Task: estimate the r2SCAN result for GaMnGe in P4/nmm.
Answer: atomic volume 15.8 Å^3/atom

Task: estimate the PBEsol result for GaAl2N2P in P3m1 (-1.5% uniaxial strain along [11-20]).
Answer: atomic volume 13.5 Å^3/atom

Q: What does r2SCAN give for Ga$_{4}$N$_{2}$AsSb in Pmm2?
A: The atomic volume is 18.1 Å^3/atom.

Task: estimate the SOGGA result for PtNiBr$_{6}$ in R$\bar{3}$ (remark: not the ground state).
Answer: atomic volume 23.2 Å^3/atom

Task: estimate the r2SCAN result for Ta$_{3}$Se in Pm$\bar{3}$n.
Answer: atomic volume 17.1 Å^3/atom

Q: What does PBEsol give for Ga$_{2}$In$_{4}$P$_{3}$Sb$_{3}$ in Pmm2?
A: The atomic volume is 27.8 Å^3/atom.

Task: estimate the rVV10 result for Xe in P6$_{3}$/mmc (under 3 GPa pressure).
Answer: atomic volume 43.0 Å^3/atom

Q: What does HSE06 give for BAl$_{3}$Sb$_{4}$ in R3m (under 1.5 GPa pressure)?
A: The atomic volume is 25.9 Å^3/atom.

Q: What does PBEsol give for B19 PtNb?
A: The atomic volume is 15.9 Å^3/atom.

Task: estimate the PBEsol result for PbAlLa in I4$_{1}$md.
Answer: atomic volume 27.2 Å^3/atom

Q: What does r2SCAN give for Cu$_{3}$Te$_{2}$ in P$\bar{3}$m1?
A: The atomic volume is 19.5 Å^3/atom.

Task: estimate the PBEsol result for Sr$_{4}$Sb$_{2}$O in I4mm.
Answer: atomic volume 29.7 Å^3/atom

Q: What does SevenNet-0 (machine-learned potential) give for Rh$_{3}$BaB$_{2}$ in P6/mmm (under biaxial strain of -1% in the (0001) plane)?
A: The atomic volume is 14.4 Å^3/atom.

Q: What does PET-MAD-S 1.6 (machine-learned potential) give for InBiBa$_{2}$S$_{5}$ in Cmc2$_{1}$?
A: The atomic volume is 27.8 Å^3/atom.
When InBiBa2S5 (Cmc21) is measured, the volume is 27.36 Å³/atom (293 K, diffraction).

Q: What does HSE06 give for CuCdOS in P4/nmm (remark: doubtful: it relaxed to a cell whose proportions differ from the given one's by over 8%)?
A: The atomic volume is 17.9 Å^3/atom.

Q: What does r²SCAN+SOC give for A15 BiNb$_{3}$?
A: The atomic volume is 19.2 Å^3/atom.

Task: estimate the r2SCAN result for Mg2GeO4 in Imma (+2% uniaxial strain along [001]).
Answer: atomic volume 10.3 Å^3/atom
Experiment gives unstrained Mg2GeO4 (Fd-3m) a volume of 10.01 Å³/atom (diffraction).

Q: What does HSE06 give for VNb$_{4}$Ge in Amm2?
A: The atomic volume is 16.5 Å^3/atom.

Q: What does B1WC give for HfZnN$_{2}$ in P3m1?
A: The atomic volume is 11.8 Å^3/atom.

Task: estimate the optB88-vdW result for Cs4H4TeSSe2 in Cm (remark: doubtful: it relaxed to a cell whose proportions differ from the given one's by over 8%).
Answer: atomic volume 33.7 Å^3/atom

Task: estimate the PBEsol result for RhW$_{3}$ in Fm$\bar{3}$m.
Answer: atomic volume 15.3 Å^3/atom

Q: What does HSE06 give for ordered PbSe$_{0.5}$S$_{0.5}$ in C2/m?
A: The atomic volume is 28.0 Å^3/atom.

Q: What does HSE06 give for Tl$_{2}$SiSe$_{3}$ in P$\bar{1}$ (under biaxial strain of -2.4% in the (001) plane)?
A: The atomic volume is 30.4 Å^3/atom.

Q: What does r2SCAN give for Cs2SnBrCl3I2 in Fmm2?
A: The atomic volume is 37.8 Å^3/atom.

Q: What does r²SCAN+rVV10 give for Ni$_{2}$Ti in Cmcm (ε_[010] = +1%, uniaxial)?
A: The atomic volume is 12.0 Å^3/atom.

Task: estimate the PET-MAD-S 1.6 (machine-learned potential) result for alpha-B$_{6}$O (under 4 GPa pressure).
Answer: atomic volume 7.1 Å^3/atom
Experimentally, B6O (R-3m) at ambient pressure has a volume of 7.34 Å³/atom (diffraction).

Q: What does r2SCAN give for SnCdPb$_{2}$Se$_{4}$ in R3m (ε_[0001] = +0.8%, uniaxial)?
A: The atomic volume is 27.3 Å^3/atom.

Task: estimate the HSE06 result for SrGeSb$_{2}$O$_{8}$ in C2/m.
Answer: atomic volume 14.6 Å^3/atom

Q: What does PET-OMat-S (machine-learned potential) give for Li$_{2}$KSbS$_{4}$ in I$\bar{4}$2m?
A: The atomic volume is 24.8 Å^3/atom.

Task: estimate the HSE06 result for PtHf in Pmma.
Answer: atomic volume 18.4 Å^3/atom
When PtHf (Pm-3m) is measured, the volume is 16.85 Å³/atom (diffraction).

Task: estimate the PET-OMat-S (machine-learned potential) result for Cu2CdSiSTeSe2 in Cm.
Answer: atomic volume 23.4 Å^3/atom

Task: estimate the r2SCAN result for ordered Mg$_{0.75}$Zn$_{0.25}$Se in Amm2 (under biaxial strain of -2% in the (010) plane).
Answer: atomic volume 26.0 Å^3/atom